Calculated properties

Measurements on SrAgAs (P63/mmc) find a volume of 24.55 Å³/atom (diffraction). When SrAgAs [P6$_{3}$/mmc, No. 194] is calculated with r²SCAN, the V/N is 24.9 Å3/atom. When AgCu$_{8}$Hg$_{4}$Ge$_{3}$Te$_{8}$S$_{8}$ [Imm2, No. 44] is calculated with r²SCAN, the V/N is 24.2 Å3/atom. When La$_{3}$Mo$_{4}$O$_{16}$F [P$\bar{1}$, No. 2] is calculated with r²SCAN, the V/N is 15.5 Å3/atom. We ran r²SCAN on Y$_{2}$Pt$_{3}$In$_{5}$ [Cmc2$_{1}$, No. 36] and found that its V/N is 21.5 Å3/atom. When ordered Ba$_{0.875}$Sr$_{0.125}$CrF$_{5}$ [P1, No. 1] is calculated with r2SCAN+U, the V/N is 13.8 Å3/atom. We ran HSEsol on ordered CdSn$_{0.5}$Si$_{0.5}$As$_{2}$ [I$\bar{4}$, No. 82] and found that its V/N is 25.3 Å3/atom. We ran r²SCAN on Nb3Ni [Pm-3n] and found that its V/N is 16.3 Å3/atom. We ran r2SCAN+rVV10 on NiSi$_{32}$ [I$\bar{4}$3m, No. 217] (treated as non-magnetic) and found that its V/N is 19.5 Å3/atom. When TbAl$_{4}$ [Imma, No. 74] is calculated with r²SCAN, the V/N is 18.8 Å3/atom. In the lab, La2O2Te (I4/mmm) shows a volume of 22.13 Å³/atom (diffraction). When lanthanum oxytelluride (La$_{2}$O$_{2}$Te) [I4/mmm, No. 139] is calculated with r2SCAN+D4, the V/N is 22.2 Å3/atom. We ran r2SCAN+rVV10 on ordered CdTe$_{0.2}$Se$_{0.8}$ [P3m1, No. 156] and found that its V/N is 29.6 Å3/atom. We ran r²SCAN on Y$_{5}$ScN$_{6}$ [C2/m, No. 12] and found that its V/N is 14.1 Å3/atom. We ran r2SCAN+rVV10 on Sc$_{5}$GaTe$_{4}$ [Cmcm, No. 63] and found that its V/N is 24.8 Å3/atom. When Ti3Si [Cmcm] is calculated with r²SCAN, the V/N is 16.2 Å3/atom. We ran r2SCANh on RuSi$_{2}$ [Cmce, No. 64] and found that its V/N is 13.8 Å3/atom. When TiTa$_{3}$O$_{6}$ [R$\bar{3}$, No. 148] is calculated with r2SCAN+rVV10, the V/N is 12.9 Å3/atom.